According to DFT-PBEsol, D022 WNi3 has a volume of 12 Å³ per atom.
As measured, BaF2 (Fm-3m) has a volume of 19.86 Å³/atom (diffraction). According to DFT (r2SCAN), cubic BaF2 has a volume of 20 Å³ per atom.
At the DFT (r2SCAN) level, As1 Br3 Cd3 (#6) shows a volume of 34 Å³ per atom.
At the mBEEF level, ordered Cd0.25Hg0.75Se0.25Te0.75 (#38) shows a volume of 34 Å³ per atom.